How well do first-principles methods describe ZnAl2Se4 (I-4)?

Density
- calculated, HSE06+D3: 4.49 g/cm³
- calculated, vdW-DF-cx: 4.37 g/cm³
- calculated, r2SCANh: 4.28 g/cm³
- calculated, HSEsol: 4.39 g/cm³
- calculated, DFT (PBE): 4.157 g/cm³
- calculated, hybrid DFT (HSE06): 4.24 g/cm³
- calculated, DFT (r2SCAN): 4.27 g/cm³
- calculated, r2SCAN+rVV10: 4.35 g/cm³
- calculated, DFT (PBEsol): 4.38 g/cm³
- lab: 4.37 g/cm³ (chalcopyrite type)
- lab: 4.3 g/cm³

Bulk modulus
- calculated, DFT (PBE): 38.16 GPa
- calculated, PET-OMat-S+D3(BJ) (machine-learned potential): 44.2 GPa
- calculated, DFT-LDA: 47.42 GPa
- calculated, PET-OMAD-S (machine-learned potential): 41.26 GPa
- calculated, r2SCAN+rVV10: 47 GPa
- calculated, DFT (PBEsol): 42.69 GPa
- calculated, DFT (r2SCAN): 45 GPa
- lab: 43.7 GPa (defect chalcopyrite, second-order Birch-Murnaghan fit, high-pressure X-ray diffraction)

Band gap
- calculated, TASK: 3.99 eV
- calculated, DFT-LDA: 2.19 eV
- calculated, GW (G0W0@r2SCAN): 3.92 eV
- calculated, DD-RSH-CAM with spin-orbit coupling: 3.77 eV
- calculated, r2SCAN+rVV10: 2.89 eV
- calculated, hybrid DFT (HSE06): 3.30 eV
- calculated, DFT (PBEsol): 2.19 eV
- calculated, GW (G0W0@PBEsol): 3.50 eV
- calculated, PBEsol+D3: 2.32 eV
- calculated, GLLB-SC: 3.67 eV
- calculated, DD-r2SCANH with spin-orbit coupling: 3.78 eV
- calculated, DFT (r2SCAN): 2.87 eV
- calculated, DFT (PBE): 2.15 eV
- calculated, HSE06+D3: 3.45 eV
- lab: 3.52 eV (13 K, optical energy gap)
- lab: 3.52 eV (at 13 K, by optical spectroscopy, on a single crystal)
- lab: 3.68 eV (single crystal, 10 K, direct, from A exciton series limit, E||c, excitonic reflection spectra)
- lab: 3.5 eV (single crystal, 298 K)